Calculated properties

Within DFT (r2SCAN), a V_Si^0 center (site 4 of 10) in Sn3GeSi10 [R3m] (42-atom cell) (remark: doubtful: a label or description may not fit the structure that was computed) is found to have an avg. 1NN radial relaxation around the defect (+ outward, − inward) of -0.548 Å. Within DFT (LDA), Cr3Si4(110) surface [I4/mmm] (6.4 Å film) (remark: doubtful: it includes the strain energy of another functional's geometry) is found to have a surface formation energy of 2.14 J/m². A Cd_Sn center in Sn4Ir4Ca3 [I-42m] (1 in 12) was studied in rev-vdW-DF2, where its density of states within about 0.4 eV of the Fermi energy equals 0.477 states/eV per atom. A Mg_Sn center in Sn2In3CoCa3 [P-62m] (1 in 6) was studied in DFT (r2SCAN), where its substitution energy E_sub equals 0.98 eV. Within DFT (r2SCAN), H3CuZnO3Cl [P21/m] is found to have a lattice parameter a of 5.497 Å, a lattice parameter b of 6.363 Å and a cell parameter along the c axis of 5.742 Å. As measured, it has a = 5.688, b = 6.391, c = 5.525 Å (single crystal, single-crystal X-ray diffraction, on the paper's own axes). A V_B^0 center in Ca3BPO3 [P63/mmc] (48-atom cell) was studied in DFT-PBEsol, where its net spin magnetic moment per cell equals 3 μB and its largest atomic spin magnetic moment equals 0.578 μB. Mn3ZnC [Pm-3m] was studied in v2-sregTM, where its density of states within about 0.4 eV of the Fermi energy equals 0.666 states/eV per atom, its spin polarization ratio near the Fermi energy equals -30.60 % and its largest atomic spin magnetic moment equals 2.379 μB. In experiments on Mn3ZnC (Pm-3m), the ordered moment is 1.6 μB (cubic, for Mn, ferromagnetic cubic phase, between 233 K and 380 K). Within DFT (LDA), PdNiMn2 [P4/mmm] (remark: doubtful: it includes the strain energy of another functional's geometry) is found to have a mixing energy relative to MnPd and MnNi in the P4/mmm structure of 56.38 meV per atom. Au5Ta(10-10) surface [P-62m] (4.3 Å film) was studied in hybrid DFT (HSE06), where its computed energy gap equals 0.00 eV. Within r²SCAN+rVV10, Al3Co [P-3m1] is found to have a density of states within about 0.4 eV of the Fermi energy of 0.470 states/eV per atom, a spin polarization ratio near the Fermi energy of -26.55 % and a largest atomic spin magnetic moment of 1.016 μB. Within DFT-PBEsol, GaInZn2Ag2 [Pm] is found to have a computed energy gap of 0.00 eV. A V_As^0 center (site 1 of 2) in Al5As4Sb [Imm2] (30-atom cell) was studied in DFT (r2SCAN), where its avg. 1NN radial relaxation around the defect (+ outward, − inward) equals -0.234 Å and its largest displacement of a host atom equals 0.549 Å. VTi3Hf2N6 [Pm] was studied in HSEsol, where its largest atomic spin magnetic moment equals 1.968 μB. Zn5SSe2Te2 [I-4m2] was studied in hybrid DFT (HSE06), where its computed width of the largest electronic gap close to EF equals 2.057 eV and its computed energy of the lowest unoccupied state relative to the highest occupied state equals 2.057 eV. A Sc_Zr center (site 2 of 2) in Zr3Lu4O12 [P-1] (1 in 6) was studied in hybrid DFT (HSE06) (remark: doubtful: it includes the strain energy of another functional's geometry), where its substitution energy E_sub equals 3.33 eV. The (001) surface of YZr5In6 [Immm] (20.0 Å film) was studied in optPBE-vdW, where its WF equals 4.04 eV. Within DFT-PBEsol, the (001) surface of HfPd4Au4 [I4/mmm] (3.9 Å film) (remark: doubtful) is found to have a density of states within about 0.2 eV of the Fermi energy of 0.302 states/eV per atom. Within optB88-vdW, a P_N center (site 4 of 4) in WNb5C2N4 [P3m1] (1 in 16) is found to have a density of states within about 0.4 eV of the Fermi energy of 0.310 states/eV per atom. Cd4SSe3 [Amm2] was studied in LAK, where its computed energy gap equals 1.41 eV. Within DFT (r2SCAN), an Ir_Co center (site 2 of 3) in Ni5Co3Ru2 [P3m1] (8.33% Ir) is found to have a density of states within about 0.4 eV of the Fermi energy of 1.120 states/eV per atom, a spin polarization ratio near the Fermi energy of -38.02 %, a net spin magnetic moment per cell of 32.69 μB and a largest atomic spin magnetic moment of 1.964 μB. Ge2Sb2SeTe4(010) surface [Cm] (5.9 Å film) was studied in HSEsol, where its ionisation energy equals 4.97 eV. Within DFT (LDA), a (311) slab of Al2Pt (about 7 Å thick, with In for the outermost Al) is found to have a WF of 4.58 eV. Within optPBE-vdW, a Ta_Np center in NpSi2 [C2/c] (1 in 8) (remark: doubtful: it includes the strain energy of another functional's geometry) is found to have a substitution energy E_sub of 1.89 eV. A V_Ta^0 center in WTaS2Se2 [P3m1] (24-atom cell) was studied in rev-vdW-DF2, where its density of states within about 0.4 eV of the Fermi energy equals 0.276 states/eV per atom.